Calculated properties

Formula & Space group & Case & Functional & Remark & Result & expt. \\
\hline
InAlN$_{2}$ & P$\bar{4}$m2, tetragonal & under 6 GPa & PBEsol+D3 & - & mean atomic volume 12 Å^3/atom & - \\
MoRh$_{2}$ & Cmcm, orthorhombic & - & r²SCAN & - & lattice constant a 2.742 Å; lattice parameter b 14.21 Å; c-axis lattice parameter 4.364 Å; density ρ 11.79 g cm⁻³; mean distance to the closest neighbouring atom 2.692 Å & - \\
BaAg$_{2}$S$_{2}$ & P$\bar{3}$m1, trigonal & - & PET-OMAD-S (machine-learned potential) & - & K$_{0}$ 59 GPa & - \\
Pt$_{2}$Se$_{3}$Te & P3m1, trigonal & - & rev-vdW-DF2 & - & mean atomic volume 22 Å^3/atom & - \\
BaSrS2O6 & R-3 & - & HISS & - & computed minimum direct band gap 6.979 eV; direction-averaged hole mass m$_{h}$ (harmonic mean) 3.497 m0; shear modulus (VRH average) 15.39 GPa; E$_{Hill}$ 41.85 GPa; elastic constant C$_{11}$ 82.15 GPa; elastic constant C$_{12}$ 39.46 GPa & - \\
Ga2GeS & R-3m & - & r2SCAN+SOC & - & computed bandgap energy 0.0 eV & - \\
KNaSe$_{6}$At$_{2}$ & R3, rhombohedral & - & r²SCAN & - & direction-averaged hole mass m$_{h}$ (harmonic mean) 0.780 m0 & - \\
Mg$_{2}$ScSn & P4/mmm, tetragonal & under 4 GPa & PET-OMAD-S (machine-learned potential) & - & mean atomic volume 20 Å^3/atom & - \\
Ti3C2V & P63/mmc & - & PBEsol & - & K$_{0}$ 171 GPa & - \\
Al$_{3}$PSb$_{2}$ & I$\bar{4}$m2, tetragonal & under biaxial strain of -0.5% in the (110) plane & vdW-DF-C09 & - & computed bandgap energy 0.9 eV & - \\
Al$_{5}$P$_{2}$AsSb$_{2}$ & R3m, rhombohedral & under biaxial strain of -2% in the (0001) plane & PET-OMat-S (machine-learned potential) & - & lowest optical phonon frequency at Γ (imaginary shown as negative) 36.48 cm^-1 & - \\
InSnSb & F$\bar{4}$3m, cubic & - & PET-OMat-S (machine-learned potential) & - & E$_{form}$ 0.2 eV atom⁻¹ & - \\
La$_{4}$NiIn$_{3}$ & Pmm2, orthorhombic & - & r²SCAN & - & E$_{form}$ -0.5 eV atom⁻¹ & - \\
Ta$_{2}$FeCoCu$_{4}$ & Cmmm, orthorhombic & - & LDA & - & D(E) averaged from about 0.2 eV below to about 0.2 eV above E$_{F}$ 0.497 states/eV per atom & - \\
ScRh$_{3}$B$_{2}$ & P6/mmm, hexagonal & - & PBEsol & - & computed bandgap energy 0.0 eV & - \\
Cd$_{2}$Zn$_{4}$S$_{5}$Se & R3m, rhombohedral & - & PBEsol & - & direction-averaged hole mass m$_{h}$ (harmonic mean) 0.365 m0 & - \\
Rh3Sn & Pm-3m & - & rev-vdW-DF2 & - & E$_{form}$ -0.2 eV atom⁻¹ & - \\
Cd4SnSe5 & Imm2 & - & PBEsol & - & mean atomic volume 30 Å^3/atom & - \\
OsNi$_{5}$ & Cmmm, orthorhombic & - & PBEsol & - & E$_{form}$ 0.1 eV atom⁻¹ & - \\
La$_{2}$TiTe & R$\bar{3}$m, rhombohedral & - & PET-OMat-S (machine-learned potential) & not the ground state; without LO-TO splitting & maximum zone-center phonon frequency (no LO-TO splitting) 174 cm^-1 & - \\
Pb$_{2}$SnNbO$_{6}$ & R3m, rhombohedral & - & r²SCAN & - & lowest optical phonon frequency at Γ (imaginary shown as negative) -61.77 cm^-1 & - \\
LiScAlBiO$_{6}$ & R3, rhombohedral & - & MACE-MPA-0+D3(BJ) (machine-learned potential) & - & shear modulus (VRH average) 65.43 GPa; E$_{Hill}$ 168.8 GPa; elastic constant C$_{11}$ 229.6 GPa; elastic constant C$_{12}$ 98.90 GPa; elastic constant C$_{13}$ 80.68 GPa; elastic constant C$_{33}$ 226.1 GPa & - \\
PdIn & Pm-3m & +1.6% uniaxial strain along [110] & HSE06 & without LO-TO splitting & maximum zone-center phonon frequency (no LO-TO splitting) 144 cm^-1 & - \\
tetragonal scheelite bismuth vanadate & I4$_{1}$/a, tetragonal & - & r2SCAN+rVV10 & - & mean atomic volume 13 Å^3/atom & BiVO4 (Pbcn): volume = 13.51 Å³/atom (diffraction) \\
AgScGeO4 & I-4 & - & HSE06 & - & computed minimum direct band gap 4.035 eV & - \\
stannite-type copper zinc germanium sulfide & - & - & r2SCAN+SOC & - & E$_{form}$ -0.6 eV atom⁻¹ & - \\
Cd$_{2}$Hg$_{2}$Zn$_{3}$Te$_{7}$ & R3m, rhombohedral & - & PET-OMat-S (machine-learned potential) & without LO-TO splitting & maximum zone-center phonon frequency (no LO-TO splitting) 175 cm^-1 & - \\
BaSrTiSe$_{4}$ & P2$_{1}$/m, monoclinic & - & optB88-vdW & - & direction-averaged hole mass m$_{h}$ (harmonic mean) 0.762 m0 & - \\
CsLiZrF$_{6}$ & P312, trigonal & - & HSE06 & without LO-TO splitting & maximum zone-center phonon frequency (no LO-TO splitting) 579 cm^-1 & - \\
CaLaNO & R3m, rhombohedral & - & DD-RSH-CAM & - & computed minimum direct band gap 3.536 eV & - \\
Sn$_{2}$ZrSe$_{5}$Te & Cm, monoclinic & - & rVV10 & - & E$_{form}$ -0.6 eV atom⁻¹ & - \\
Ga$_{4}$Te$_{3}$SSe$_{2}$ & Cm, monoclinic & - & PET-OMat-S (machine-learned potential) & - & mean atomic volume 33 Å^3/atom & - \\